ordered Cs0.5Rb1.5Se in P-4m2, tetragonal was studied in r²SCAN-L, where its mh* (harmonic average over directions) equals 2.377 m0.
InGaAl2N4 in I-42m, tetragonal (-1.2% isotropic strain within the (001) plane) was studied in GLLB-SC, where its computed energy band gap equals 3.3 eV.
Within rVV10, YAlCl6 in C2 is found to have a Hill shear modulus of 8.20 GPa, a Hill-averaged Young's modulus of 21.33 GPa and a Hill-averaged Poisson ratio of 0.300.
Within EAM (force field), AuPd in I41/amd, tetragonal (remark: without LO-TO splitting) is found to have a maximum zone-center phonon frequency (no LO-TO splitting) of 168 1/cm.
Within OFR2, RuSi2 in I4/mcm, tetragonal is found to have a computed energy band gap of 0.0 eV.
Within GGA-PBEsol, ordered Hg0.5Zn0.5S in Pmn21, orthorhombic is found to have a lowest zone-center optical phonon frequency (negative if imaginary) of 25.36 1/cm.
Within GGA-PBEsol, GaB4As3PSb in P1 (-2.4% uniaxial strain along [100], other dimensions held) (remark: without LO-TO splitting) is found to have a maximum zone-center phonon frequency (no LO-TO splitting) of 722 1/cm.
Within PET-OMat-S (machine-learned potential), B4As3P in P-43m, cubic is found to have a volume of 13 A^3/atom.
Within HSE06, SrCaSn2O6 in Imm2, orthorhombic (constrained to the SrPbSn2O6 lattice) is found to have a computed energy band gap of 3.3 eV.
Within r²SCAN-L, Pd in Fm-3m (-1.6% uniaxial strain along [111]) is found to have a near-Fermi-level density of states (DOS, window half-width ≈ 0.2 eV) of 2.264 states/eV per atom, an average electron speed at the Fermi level of 2.780 10⁵ m/s, a direction-averaged Drude plasma frequency of 7.066 eV, an in-plane Drude plasma frequency of 6.922 eV, a ħω_p,c of 7.347 eV and an orientation-averaged ρλ product of 4.422 10⁻¹⁶ Ω m². In experiments on unstrained Pd (Fm-3m), the plasma energy is 5.46 eV (Drude fit by eye to infrared optical constants), the plasma energy is 6.5 eV (crystalline, Drude range up to 0.16 eV, damping 0.16 eV, optical) and the plasma energy is 6.5 eV (crystalline, Drude fit).
RbMgCsF4 in I4mm, tetragonal was studied in HSE06, where its computed energy band gap equals 8.2 eV.
Be2Zn2TeSe3 in Pm, monoclinic (+1% isotropic strain within the (100) plane) was studied in HSE06, where its volume equals 22 A^3/atom.
Within HSE06, Ti4W in I4/m is found to have a near-Fermi-level density of states (DOS, window half-width ≈ 0.2 eV) of 1.120 states/eV per atom.
Within GGA-PBEsol, KCaSb in P63/mmc, hexagonal is found to have a volume of 31 A^3/atom.
2H-ScCuO2 was studied in GGA-PBEsol, where its volume equals 13 A^3/atom. When ScCuO2 (P63/mmc) is measured, the volume is 12.78 Å³/atom (11 K, diffraction).
CuO in F-43m, cubic (uniaxial strain ∥ [110]: -1.2%) was studied in LDA, where its volume equals 11 A^3/atom. Experimentally, unstrained CuO (C2/c) has a volume of 10.13 Å³/atom (diffraction).